| Crystal | Space group | System | expt. | Method | Remark | Result |
|---|---|---|---|---|---|---|
| tetragonal SrSnO₃ | - | - | SrSnO3 (Pnma): optical gap 3.88 eV (298 K, direct allowed transition, undoped, UV-visible absorption) | HSE06 | - | computed Eg 3.57 eV |
| CuAu-ordered In₀.₅Al₀.₅As | - | substitutional Mg impurity at the In site | - | r²SCAN+rVV10, against HSE06's band edges | - | acceptor ionisation energy (EA − EV) 0.04 eV; min(ET − EV, EC − ET) for the deepest defect level 0.04 eV |
| In24 O56 P1 V7 | Fmm2 | - | - | HSE06 | - | computed Eg 2.80 eV |
| ordered TiGe₁.₅Si₀.₅ | Pmma | - | - | r2SCAN | - | formation energy -0.43 eV atom⁻¹ |
| Fe1 Ga1 | P4/mmm | (101)-oriented surface | - | r2SCAN | on (101), next to Fe | DFT-r2SCAN transition-state energy for bond cleavage in H₂ 0.00 eV; r2SCAN energy of H₂ fragments coadsorbed on neighboring sites -0.50 eV |
| Hg1 Mg1 Se4 Zn2 | I4̄2m | - | - | DD-r²SCANH with spin-orbit coupling | - | computed Eg 2.21 eV |
| Ba1 Rh2 Si9 | C2/c | - | - | HSEsol | - | computed Eg^dir 0.56 eV; computed Eg (with SOC) 0.35 eV; ρ_calc 4.90 g/cm^3; E_compound − E_competing phases -24 meV per atom |
| TlPrS2 | R-3m | - | - | r²SCAN+rVV10 | - | shear modulus G 26 GPa; modulus of elasticity in tension 66 GPa |
| Au2 Ba1 S2 | I4₁/amd | - | optical gap 2.49 eV (at an unstated temperature) | r²SCANh | - | computed Eg^dir 2.50 eV; computed Eg (with SOC) 2.42 eV; ρ_calc 7.30 g/cm^3; E_compound − E_competing phases -60 meV per atom |
| Cu1 Ga3 La1 | P4/nmm | - | - | r2SCAN | - | surface energy of the most stable facet and termination 0.83 J/m²; electron work function for the energetically most favorable surface orientation and termination 4.04 eV |
| I2 Lu1 O2 Sc1 | C2/m | - | - | the RPA on parting layers (on PBEsol's orbitals, with r²SCAN+rVV10's spacing and relaxation) | - | E_exf (RPA) 8.5 meV Å⁻² |
| AlB2-type ZrB₂ | - | - | shear modulus 220 GPa (ceramic), Young's modulus 489 GPa | LDA | - | shear modulus G 250 GPa; modulus of elasticity in tension 568 GPa |
| Ca2Pd2Ag | Immm | - | - | r2SCAN | - | compression modulus 70 GPa |
| Ag2 O6 P1 V1 | C2/m | neutral Ag monovacancy | - | r2SCAN | - | net magnetic moment of the vacancy supercell relative to the pristine supercell 0.99 μ_B |
| TiTa2B2 | P4/mbm | (201) surface | - | RPBE | - | C adsorption energy (RPBE) 0.93 eV |
| Ca1 Pb3 Te4 | Cmmm | - | - | HSE06 with spin-orbit coupling | - | computed Eg 0.29 eV |
| Mg8 O32 P8 Pr1 Sr3 | P1 | - | - | PBEsol | 4f moments left out; the magnetic order is undecided | magnetic moment per atom 0.02 μB per atom |
| In3 P1 S3 | Pmn2₁ | (010)-oriented surface | - | r²SCAN+rVV10 | - | E_surf 0.71 J/m² |
| Ca1 Ge2 Ni2 | I4/mmm | (102)-oriented surface, spin polarization neglected | - | r2SCAN | - | E_surf 1.19 J/m² |
| Ba6 O8 Zr1 | Fm3̄m | - | - | r²SCAN+rVV10 | - | compression modulus 83 GPa |
| antiperovskite Ni₃InN | - | - | - | PBEsol | - | magnetic moment per atom 0.00 μB per atom |
| Ba1 La2 O5 Zn1 | I4/mcm | (112)-oriented surface | - | r2SCAN | - | semi-local DFT ionization potential (IP) 4.85 eV; depth of the conduction band minimum below the vacuum level in semilocal DFT 1.26 eV |
| C4 Sc1 Ta4 | I4/m | - | - | r2SCAN | - | formation energy -0.79 eV atom⁻¹ |
| Bi1 Sc1 Zr2 | Cmcm | - | - | r2SCAN | - | mean atomic volume 24.4 A^3/atom |
| CsCl-type GdCd | Pm3̄m | (100)-oriented surface | - | r2SCAN | - | E_surf 1.13 J/m² |
| Ba7YW8O32 | C2 | (010) surface | - | r2SCAN | - | E_surf 0.42 J/m² |
| Pd1 Si3 Y3 | C2/m | - | - | r2SCAN | - | computed Eg 0.00 eV |
| Ba1 Cu2 Ge1 S4 | I4̄2m | - | Ba1 Cu2 Ge1 S4 (P31): volume 21.65 Å³/atom (diffraction) | r2SCAN | - | mean atomic volume 21.4 A^3/atom |
| double perovskite Ba2MnMoO6 | Fm-3m | - | ordered moment 3.87 μB (for Mn, 1.5 K, neutron powder diffraction) | r²SCAN+U | - | largest atom-resolved magnetic moment 4.22 μ_B; volume magnetization μ0M 0.00 T; energetic preference for ferromagnetism over the lowest-lying alternative ordering -12 meV per magnetic atom |
| Ag3 Bi1 Te4 | I4̄2m | - | - | r²SCAN+rVV10 | - | ρ_calc 6.51 g/cm^3; E_compound − E_competing phases 135 meV per atom; cohesive energy 2.75 eV atom⁻¹; DOS at the Fermi level 0.46 per eV per atom |
| Ge1 Hf3 | P4₂/n | B interstitial | - | r2SCAN | - | Eb of one added B atom 0.33 eV; ΔV_rel(B_i) 6.0 Å3; change in total magnetic moment of the cell on adding one B atom 0.00 μ_B |
| Mn1 O32 Zr15 | P1 | (021̄)-oriented surface | - | r2SCAN | - | E_surf 1.33 J/m² |